Task: estimate the DFT (PBEsol) result for a sheet of Sn<sub>3</sub>Se<sub>5</sub>S (+1% biaxial strain in its plane).
Answer: energy relative to the unstrained cell 1.630 meV/atom and mean in-plane stress, positive in tension 0.784 N/m

Task: estimate the DFT (PBEsol) result for monoclinic Mg<sub>4</sub>ZnO<sub>5</sub> (space group C2/m, no. 12).
Answer: hole mass (harmonic mean over directions) 1.206 m_e

Q: What does DFT (PBE) give for monoclinic ZrTi<sub>2</sub>Mo<sub>2</sub>N<sub>5</sub> (space group C2/m, no. 12)?
A: The computed band gap is 0.0 eV.

Task: estimate the PET-OMat-S (machine-learned potential) result for trigonal Zr<sub>8</sub>Al<sub>4</sub>CN<sub>3</sub> (space group P-3m1, no. 164).
Answer: shear modulus (Hill average) 82.40 GPa, Young's modulus (Hill average) 202.7 GPa, elastic constant C11 231.9 GPa, elastic constant C12 75.37 GPa, elastic constant C13 72.61 GPa and elastic constant C33 219.9 GPa

Q: What does PET-OMat-S (machine-learned potential) give for WC-type NbN (+2.4% biaxial strain in the (10-10) plane)?
A: The energy relative to the unstrained cell is 27.15 meV/atom and the mean in-plane stress, positive in tension is 15.49 GPa.

Q: What does DFT (PBEsol) give for orthorhombic V<sub>2</sub>SeS (space group Pmmn, no. 59) (+0.8% biaxial strain in the (010) plane)?
A: The longest distance from S to its first shell of neighbours is 2.320 Å and the strain normal to the (010) plane is -0.560 %.

Q: What does DFT (PBEsol) give for tetragonal KBiO<sub>2</sub> (space group P4mm, no. 99)?
A: The density is 6.659 g/cm³, the mean distance to the nearest neighbour is 2.318 Å, the lattice constant a is 4.229 Å, the lattice constant c is 3.905 Å and the mean distance from the K site to its 4 nearest neighbours is 2.626 Å.

Q: What does PET-OMat-S (machine-learned potential) give for orthorhombic MnFePtNi (space group Cmmm, no. 65) (remark: without LO-TO splitting)?
A: The highest zone-center phonon is 285 cm-1.

Q: What does DFT (r2SCAN) give for TiSiC2 (space group R3m) (+2% biaxial strain in the (0001) plane, other dimensions held)?
A: The hole mass (harmonic mean over directions) is 1.364 m_e, the energy relative to the unstrained cell is 13.10 meV/atom and the mean in-plane stress, positive in tension is 8.560 GPa.

Q: What does DFT (r2SCAN) give for Al4PAs3 (space group P-43m) (+1% uniaxial strain along [001])?
A: The computed smallest direct gap is 1.672 eV.

Q: What does DFT (PBE) give for orthorhombic Al<sub>4</sub>NP<sub>2</sub>As (space group Amm2, no. 38) (at 8 GPa)?
A: The volume is 17 Å³/atom.

Q: What does DFT (PBE) give for orthorhombic NbP (space group Pnma, no. 62) (+3.6% biaxial strain in the (100) plane)?
A: The density of states within about 0.2 eV of the Fermi level is 0.431 states/eV per atom.

Q: What does GFN1-xTB (tight binding) give for hexagonal WMoS<sub>2</sub>Se<sub>2</sub> (space group P-6m2, no. 187) (+1.5% biaxial strain in the (0001) plane) (remark: doubtful: it relaxed to a cell whose proportions differ from the given one's by over 8%)?
A: The energy relative to the unstrained cell is 4.816 meV/atom and the mean in-plane stress, positive in tension is 2.761 GPa.

Q: What does DFT (LDA) give for LaHF (space group F-43m) (at 12 GPa) (remark: doubtful)?
A: The lowest optical phonon at the zone centre (negative if imaginary) is 341.7 cm⁻¹.

Task: estimate the TPSS result for 1T-VS<sub>2</sub> (on the lattice of PtS2).
Answer: density of states within about 0.2 eV of the Fermi level 0.957 states/eV per atom, mean Fermi velocity 1.816 10⁵ m/s, spin polarisation near the Fermi level 84.96 % and largest spin moment on one atom 1.252 μB

Q: What does rev-vdW-DF2 give for trigonal InGa<sub>3</sub>S<sub>4</sub> (space group P3m1, no. 156)?
A: The formation energy is -0.7 eV/atom.

Q: What does MS2 give for trigonal NiAl<sub>2</sub> (space group P-3m1, no. 164) (+0.5% biaxial strain in the (0001) plane) (remark: doubtful)?
A: The mean Fermi velocity is 5.849 10⁵ m/s.

Q: What does RPBE give for a sheet of Sc<sub>2</sub>As<sub>2</sub>SeS<sub>3</sub>Te<sub>2</sub> (remark: doubtful)?
A: The electron affinity is 4.8 eV.

Task: estimate the SCAN result for rhombohedral BaCaF<sub>4</sub> (space group R-3m, no. 166) (+1.5% biaxial strain in the (11-20) plane).
Answer: computed smallest direct gap 7.228 eV

Task: estimate the MACE-MPA-0 (machine-learned potential) result for rhombohedral AuRuC<sub>2</sub>O<sub>6</sub> (space group R-3, no. 148) (remark: doubtful: it relaxed to a cell whose proportions differ from the given one's by over 8%).
Answer: lowest optical phonon at the zone centre (negative if imaginary) 31.17 cm⁻¹

Task: estimate the DFT (PBEsol) result for half-Heusler LuNiBi (-1.5% biaxial strain in the (001) plane) (remark: without LO-TO splitting).
Answer: highest zone-center phonon 193 cm-1

Task: estimate the BLYP result for orthorhombic MgHg<sub>2</sub>ZnO<sub>4</sub> (space group Pmmm, no. 47).
Answer: volume 13 Å³/atom

Q: What does r2SCAN+D3(BJ) give for a sheet of Bi2Te3 (remark: doubtful)?
A: The hole mass (harmonic mean over directions) is 0.556 m_e.

Task: estimate the DFT (PBEsol) result for tetragonal AgAlCl<sub>4</sub> (space group P-42c, no. 112).
Answer: elastic constant C13 9.00 GPa, elastic constant C33 15.70 GPa, elastic constant C44 4.13 GPa, Poisson's ratio (Hill average) 0.354, longitudinal speed of sound in a polycrystal 2.067 km/s and transverse speed of sound in a polycrystal 0.983 km/s

Q: What does PET-OMat-S+D3(BJ) (machine-learned potential) give for Ca2SeSO6 (space group Pmn2_1) (+2.4% biaxial strain in the (001) plane)?
A: The volume is 14 Å³/atom.

Q: What does BLYP give for 2H-SiC (+2.25% shear strain between [1-100] and [0001])?
A: The computed smallest direct gap is 4.103 eV.
Experimentally, unstrained SiC (3C, F-43m) has a smallest direct gap of 6.0 eV (298 K).

Q: What does DFT (LDA) give for tetragonal TiO<sub>2</sub> (space group P4<sub>2</sub>/nmc, no. 137)?
A: The lowest optical phonon at the zone centre (negative if imaginary) is -118.0 cm⁻¹, the mean electronic relative permittivity is 8.228, the long-wavelength refractive index (mean over directions) is 2.869 and the birefringence (extraordinary less ordinary index) is -0.438.
Experiment gives TiO2 (phase not stated) a refractive index of 2.58. Experiment gives TiO2 (rutile, P42/mnm) an electronic permittivity of 7.37 (weighted mean over directions) and a size of the birefringence of 0.287 (at 589 nm).

Q: What does PET-OMAD-S+D3(BJ) (machine-learned potential) give for orthorhombic LaTiTaO<sub>6</sub> (space group Pna2<sub>1</sub>, no. 33) (-2.25% biaxial strain in the (001) plane, other dimensions held)?
A: The energy relative to the unstrained cell is 14.89 meV/atom and the mean in-plane stress, positive in tension is -9.025 GPa.

Task: estimate the RPBE result for cubic LaLuAl<sub>2</sub>O<sub>6</sub> (space group Fm-3m, no. 225).
Answer: volume 11 Å³/atom

Q: What does DFT (PBE) give for orthorhombic SrRuO<sub>3</sub> (space group Imma, no. 74) (-0.75% biaxial strain in the (001) plane)?
A: The magnetic moment is 0.4 μB/atom.
As measured, SrRuO3 (Pnma) has a net moment of 0.324 μB/atom (roughly, extrapolated to 0 K, by SQUID magnetometry, on a single crystal).

Q: What does DFT (PBE) give for trigonal In<sub>2</sub>AlAsSb<sub>2</sub> (space group P3m1, no. 156) (remark: doubtful)?
A: The density of states within about 0.2 eV of the Fermi level is 0.051 states/eV per atom.

Task: estimate the DFT (PBE) result for trigonal Cr<sub>5</sub>Te<sub>8</sub> (space group P-3m1, no. 164).
Answer: magnetic moment 1.1 μB/atom
Measurements on CrTe1.6 (alloy, C2/m) find a saturation moment per atom of 0.9231 μB (saturation magnetization).